Computed values

## Ta4AsP3 [Cm]
r2SCAN results
volume: 16.1 Å³ per atom

## RhPd3Zn4 [P4/mmm]
r2SCAN results
volume: 13.7 Å³ per atom

## lithium orthoniobate [I4/mmm], -0.75% (110) biaxial strain
TM results
volume: 8.7 Å³ per atom
observed: unstrained Li3NbO4 (C2/m): volume 9.48 Å³/atom (300 K, diffraction)

## HfRhPdCu [Pmmm]
SCAN+rVV10 results
volume: 14.4 Å³ per atom

## Ba3PtO4 [I4/mmm]
LDA results
volume: 17.1 Å³ per atom

## Al3P2As [P-4m2], at a pressure of 4 GPa
PBEsol results
volume: 20.3 Å³ per atom

## NaAlSnTeSe3 [P1]
optB86b-vdW results
volume: 30.7 Å³ per atom

## Cs2AcLaSe4 [P2/m]
r2SCAN+SOC results
volume: 37.7 Å³ per atom

## LaAuSTe [R-3m]
r2SCAN+D3(BJ) results
volume: 28.2 Å³ per atom

## TaWNb2S8 [P3m1]
r2SCAN+D3(BJ) results
volume: 19.1 Å³ per atom

## NiCoO2 [R-3m], +2.4% biaxial strain in the (0001) plane
r2SCAN-L results
volume: 9.9 Å³ per atom

## Au7Zn [Fm-3m]
MS0 results
volume: 16.5 Å³ per atom

## K2SrOsO6 [Fm-3m]
HSE06 results
volume: 15.8 Å³ per atom

## SiGe7 [P-4m2]
GFN1-xTB (tight binding) results
volume: 24.1 Å³ per atom

## Be3CdSe4 [P-43m]
PET-OMat-S+D3(BJ) (machine-learned potential) results
volume: 19.4 Å³ per atom

## Pb3Ge2Sn [P3m1]
r2SCAN+SOC results
remark: doubtful: it relaxed to a cell whose proportions differ from the given one's by over 8%
volume: 34.1 Å³ per atom

## HgGeF6 [R-3]
AM05 results
volume: 12.9 Å³ per atom

## MgCdSi2SbAs3 [P1]
HSE06 results
volume: 25.2 Å³ per atom

## In2Ga2P3As [Cmm2]
HSE06 results
volume: 23.6 Å³ per atom

## Ti4N4At3Br [Fmm2]
rVV10 results
volume: 21.7 Å³ per atom

## CuSi [Immm], at a pressure of 10 GPa
GAM results
volume: 12.7 Å³ per atom

## CdHg4S3Te2 [R3m]
PBEsol results
volume: 28.7 Å³ per atom

## LiLu2O3H [Immm]
PBEsol results
volume: 9.6 Å³ per atom

## B3PAsSb [Imm2]
WC results
volume: 14.2 Å³ per atom

## Cu2CdSnSSe3 [Cm]
MACE-MPA-0 (machine-learned potential) results
volume: 24.4 Å³ per atom

## BeCu2SiSe4 [I-42m]
HSE06 results
volume: 19.9 Å³ per atom

## TaRuN2 [Pmma]
MACE-MPA-0 (machine-learned potential) results
volume: 10.2 Å³ per atom

## Zr3As4 [I-43d]
PBEsol results
volume: 18.8 Å³ per atom

## Ir4Bi4Se3S [R3]
HSE06 results
volume: 20.5 Å³ per atom

## InGa5NPSb4 [Pmm2]
PET-OMat-S (machine-learned potential) results
volume: 25.5 Å³ per atom

## Nb5Ru [P4/mmm], -0.8% uniaxial strain parallel to [100]
rVV10 results
volume: 17.7 Å³ per atom

## FeCoNi2 [P4/mmm], -1% (001) biaxial strain
PBEsol results
volume: 10.5 Å³ per atom